DFT results

crystal; symmetry; system; measured; method; remark; result
MgZnSnGeO6; No. 146; indium on the zinc site, 1 in 4; -; AM05; -; "calculated widest DOS gap near the Fermi level EF 2.127 eV; calculated energy separation between the highest filled and lowest empty states 0.000 eV"
Ba2PCl; No. 166; selenium on the chlorine site, 1 in 7; -; PBE; -; "calculated widest DOS gap near the Fermi level EF 1.317 eV; calculated energy separation between the highest filled and lowest empty states 0.000 eV"
MgZnO2; No. 156; neutral oxygen vacancy (next to 1 Mg and 3 Zn), 32-atom cell; Mg0.5Zn0.5O (alloy): band gap 4.5 eV (film); HSE06; -; "calculated widest DOS gap near the Fermi level EF 2.643 eV; calculated energy separation between the highest filled and lowest empty states 2.643 eV"
manganese monosulfide (MnS); No. 166; neutral interstitial hydrogen atom, 28-atom cell; -; HSE06; -; "calculated widest DOS gap near the Fermi level EF 2.018 eV; calculated energy separation between the highest filled and lowest empty states 2.018 eV; net spin magnetic moment per cell 1 μB; maximum local spin moment 4.388 μB"
cadmium hafnate (CdHfO3); No. 161; indium on the hafnium site, 1 in 6; -; PBE0; doubtful: the moment doesn't fit the electron count, so bands are partly filled on this k-mesh; "calculated widest DOS gap near the Fermi level EF 3.602 eV; calculated energy separation between the highest filled and lowest empty states 0.000 eV; net spin magnetic moment per cell 0.777 μB; maximum local spin moment 0.167 μB"
trirutile magnesium antimonate; -; neutral antisite antimony on the magnesium sublattice, 36-atom cell; undoped MgSb2O6 (P42/mnm): optical gap 4.3 eV (powder, optical); PBEsol; -; "calculated widest DOS gap near the Fermi level EF 0.354 eV; calculated energy separation between the highest filled and lowest empty states 0.000 eV"
K2TaSbO6; P4/mmm; -; -; HSE06; -; "calculated widest DOS gap near the Fermi level EF 2.234 eV; calculated energy separation between the highest filled and lowest empty states 2.234 eV"
GeSi11; No. 25; -; -; GFN1-xTB (tight binding); -; "calculated widest DOS gap near the Fermi level EF 0.413 eV; calculated energy separation between the highest filled and lowest empty states 0.413 eV"
GaAl5As6; No. 156; -; -; HSE03; -; "calculated widest DOS gap near the Fermi level EF 1.819 eV; calculated energy separation between the highest filled and lowest empty states 1.819 eV"
Zn5S4Se; Cm; Au substituting for Zn (site 3 of 5), 1 in 15; -; PBE+D3(BJ); -; "calculated widest DOS gap near the Fermi level EF 1.212 eV; calculated energy separation between the highest filled and lowest empty states 0.000 eV"
Al3PSb2; No. 119; -; -; LDA; -; "calculated widest DOS gap near the Fermi level EF 0.772 eV; calculated energy separation between the highest filled and lowest empty states 0.772 eV"
ScGe2SbTe5; P3m1; S substituting for Te (next to 3 Ge and 3 Sc), 1 in 20; -; PBE0; -; "calculated widest DOS gap near the Fermi level EF 1.208 eV; calculated energy separation between the highest filled and lowest empty states 1.208 eV"